DFT results

C₂Ge₃Si₃ (R3m) by hybrid DFT (HSE06) => E_form 0.48 eV per atom
AgCNS (Pnnm), +1.5% biaxial strain parallel to (001) by DD-RSH-CAM => calculated bandgap 4.95 eV [lab value: AgCNS (C2/c): band gap 3.4 eV (powder, nanostructure, diffuse reflectance)]